Q: What does r2SCAN give for Ca3Si9B36C in R3m?
A: The cell volume per atom is 10.0 A^3/atom.

Q: What does r2SCAN give for hexagonal SrCaGe in P-62m?
A: The cell volume per atom is 30.6 A^3/atom.
As measured, SrCaGe (Pnma) has a volume of 30.77 Å³/atom (diffraction).

Task: estimate the r²SCAN+U result for rhombohedral BiNi₂SbO₆ in R3.
Answer: cell volume per atom 11.9 A^3/atom

Q: What does r2SCAN give for Na2HF in R-3m?
A: The cell volume per atom is 12.8 A^3/atom.

Task: estimate the r²SCAN+rVV10 result for monoclinic Y₄BiPSe₂ in P2/m.
Answer: cell volume per atom 25.3 A^3/atom

Task: estimate the r2SCAN result for monoclinic Na₃HfV₂S₆ in C2/m.
Answer: cell volume per atom 18.8 A^3/atom

Task: estimate the r2SCAN result for cubic YRuRhSn in F-43m.
Answer: cell volume per atom 17.8 A^3/atom

Task: estimate the r2SCAN result for monoclinic Y₄CoBi in C2/c.
Answer: cell volume per atom 28.0 A^3/atom

Task: estimate the r²SCAN+rVV10 result for monoclinic Rb₂PuBr₄Cl₂ in C2/m.
Answer: cell volume per atom 32.9 A^3/atom

Task: estimate the r2SCAN result for hexagonal PaCoAl in P-62m.
Answer: cell volume per atom 17.1 A^3/atom

Task: estimate the r2SCAN result for Sr2AgAu in Amm2.
Answer: cell volume per atom 30.4 A^3/atom

Task: estimate the r2SCAN result for hexagonal Sc₂TiZn₆ in P6/mmm.
Answer: cell volume per atom 16.3 A^3/atom